PbHg4Se5 (Imm2) | PBEsol | volume per atom: 30.6 A^3/atom
stishovite (silicon dioxide) | MACE-MPA-0 (machine-learned potential) | volume per atom: 8.1 A^3/atom; vs experimental value: volume 7.77 Å³/atom (300 K, diffraction)
Ga13CN (R3m) | PET-OMat-S (machine-learned potential) | volume per atom: 20.3 A^3/atom
monoclinic Ga3PAs2 (C2/m, #12) | r²SCAN | volume per atom: 18.2 A^3/atom